Calculated properties

Mg<sub>2</sub>GeSe<sub>4</sub> (Pnma, No. 62); HSEsol; calculated bandgap: 2.4 eV [experiment: band gap 2.02 eV (orthorhombic, single crystal)]
orthorhombic terbium manganite; PBE+U; low-frequency dielectric constant: 20 [experiment: static permittivity 17.66 (single crystal, along b, 300 K, infrared reflectivity)]